[rev-vdW-DF2] GaBAsP [R3m] (remark: without LO-TO splitting): highest-frequency Γ mode without LO–TO splitting = 698 cm-1
[PBE] ScPb2SbO6 [Fm-3m] (remark: without LO-TO splitting): highest-frequency Γ mode without LO–TO splitting = 755 cm-1
[PET-OMat-S (machine-learned potential)] In3SbP2 [I-4m2], -1.5% biaxial strain in the (110) plane, other dimensions held (remark: without LO-TO splitting): highest-frequency Γ mode without LO–TO splitting = 293 cm-1; vs experimental value: In3SbP2 (alloy, F-43m): highest zone-centre phonon 295 cm⁻¹ (film, room-temperature Raman scattering)
[PBEsol] WTa [Cmmm], +2.4% biaxial strain in the (001) plane (remark: without LO-TO splitting): highest-frequency Γ mode without LO–TO splitting = 191 cm-1
[PET-MAD-S 1.6 (machine-learned potential)] rock-salt LiCl [Fm-3m], +2% biaxial strain in the (001) plane, other dimensions held (remark: without LO-TO splitting): highest-frequency Γ mode without LO–TO splitting = 196 cm-1; vs experimental value: LiCl (Fm-3m): highest zone-centre phonon 201 cm⁻¹ (film, far-infrared transmission)
[PET-OMat-S (machine-learned potential)] W2Ta3C5 [C2/m] (remark: without LO-TO splitting): highest-frequency Γ mode without LO–TO splitting = 672 cm-1
[MACE-MPA-0 (machine-learned potential)] MoZnCa2O6 [I4/m] (remark: without LO-TO splitting): highest-frequency Γ mode without LO–TO splitting = 786 cm-1
[MACE-MPA-0+D3(BJ) (machine-learned potential)] AlLaTe3 [P3m1] (remark: without LO-TO splitting): highest-frequency Γ mode without LO–TO splitting = 358 cm-1